Computed values

Q: What does HSE06 give for InGaAl2P4 in I-4?
A: The calculated bandgap energy is 2.35 eV.

Q: What does LDA give for AgIn5S8 in P-42m?
A: The calculated bandgap energy is 0.52 eV.
Experiment gives AgIn5S8 (alloy, Fd-3m) a band gap of 1.84 eV (ellipsometry).

Task: estimate the SG4 result for Fr2RbH3 in I4/mmm (-3% isotropic strain within the (100) plane).
Answer: calculated bandgap energy 1.89 eV

Task: estimate the DD-r2SCANH result for Be2CdZn3Te6 in P3m1.
Answer: calculated bandgap energy 2.55 eV

Q: What does HSE06 give for Rb2MgCdF6 in Fm-3m?
A: The calculated bandgap energy is 7.38 eV.

Task: estimate the LDA result for BiSeCl in P21/m.
Answer: calculated bandgap energy 0.69 eV

Q: What does MN12-SX give for MgZn2Se2Te in P3m1?
A: The calculated bandgap energy is 1.44 eV.

Task: estimate the HSE06 result for ZnGa2SSe3 in P1.
Answer: calculated bandgap energy 2.70 eV

Task: estimate the PBEsol result for InGa2B2As5 in Imm2.
Answer: calculated bandgap energy 0.27 eV

Q: What does PBEsol give for ordered AlP0.75Sb0.25 in Amm2?
A: The calculated bandgap energy is 0.30 eV.

Task: estimate the rVV10 result for ScGeSe3 in Cmc21.
Answer: calculated bandgap energy 0.00 eV

Task: estimate the r2SCAN50 result for InGa5As3Sb3 in P3m1 ((0001)-plane biaxial strain: +2.4%, cell clamped out of plane).
Answer: calculated bandgap energy 2.14 eV

Task: estimate the evGW@r2SCAN result for Tl3TeBr in C2/m (+3% isotropic strain within the (100) plane).
Answer: calculated bandgap energy 1.10 eV

Q: What does rev-vdW-DF2 give for Sr2Ag4Ga2SnSi in C2?
A: The calculated bandgap energy is 0.00 eV.

Q: What does DD-RSH-CAM give for ordered ZnSe0.5Te0.5 in R3m?
A: The calculated bandgap energy is 1.72 eV.
When ZnSe0.5Te0.5 (alloy, F-43m) is measured, the band gap is 2.3 eV.

Task: estimate the LDA result for Rb2PtF4Cl2 in I4/mmm.
Answer: calculated bandgap energy 1.57 eV